Calculated properties

PET-OMat-S (machine-learned potential) run on NbVC (P3m1) finished: volume = 12.6 A^3/atom
PET-OMAD-S (machine-learned potential) run on CsKAgBiI6 (F-43m) finished: volume = 42.2 A^3/atom
PET-OMAD-S (machine-learned potential) run on InAlNSb (R3m) finished: volume = 21.4 A^3/atom
PET-OMat-S (machine-learned potential) run on SrZn2Sb2 (P-3m1) finished: volume = 28.0 A^3/atom [experiment: volume 27.06 Å³/atom (diffraction)]
PBE run on PdNiBi2 (P-3m1) finished: volume = 21.5 A^3/atom
PBE+D3(BJ) run on W2Se3S (Cm) finished: volume = 19.3 A^3/atom
SevenNet-l3i5 (machine-learned potential) run on Ga2Al3 (C2/m) finished: volume = 17.4 A^3/atom
MACE-MPA-0 (machine-learned potential) run on K3RbSeS4 (R3m) finished: volume = 33.0 A^3/atom
SevenNet-l3i5 (machine-learned potential) run on Cs2CdCl2F2 (I4/mmm) finished: volume = 30.9 A^3/atom
PBE run on Sr2HfZrO6 (Pmna) finished: volume = 14.1 A^3/atom
PBEsol run on Al4GaAs5 (Cm) finished: volume = 22.9 A^3/atom
SevenNet-0 (machine-learned potential) run on In2Ga2AsN3 (Fmm2) finished: volume = 16.7 A^3/atom
PBE run on ZrNbO4 (P-4m2) finished: volume = 11.1 A^3/atom
PBE run on Pb3CdZnSe5 (Cm) finished: volume = 27.4 A^3/atom
PBEsol run on ordered Sn0.5Ge2.5N4 (Pm) finished: volume = 13.0 A^3/atom
PBE run on FeNiSi2 (iron nickel silicide) (P21) finished: volume = 11.1 A^3/atom
PET-OMAD-S (machine-learned potential) run on CsTlPb2Br6 (Pmn21) finished: volume = 34.5 A^3/atom
PBEsol run on rock-salt ZnO (Fm-3m) finished: volume = 9.8 A^3/atom [experiment: ZnO (P63mc): volume 11.80 Å³/atom (diffraction)]
PBEsol run on intermetallic CoAg (P4/nmm) finished: volume = 13.7 A^3/atom
r²SCAN+rVV10 run on Re2MoO9 (rhenium molybdenum oxide) (P-3m1) finished: volume = 13.4 A^3/atom
SevenNet-0 (machine-learned potential) run on CaPbTi2O5S (Amm2) finished: volume = 15.2 A^3/atom
PET-MAD-S 1.6+D3(BJ) (machine-learned potential) run on orthorhombic InS finished: volume = 23.9 A^3/atom [experiment: volume 23.29 Å³/atom (diffraction)]
LDA run on ZrSnS4 (zirconium tin sulfide) (Imma) finished: volume = 22.4 A^3/atom
PBEsol run on VMnAlB2 (vanadium manganese aluminum boride) (Amm2) finished: volume = 9.4 A^3/atom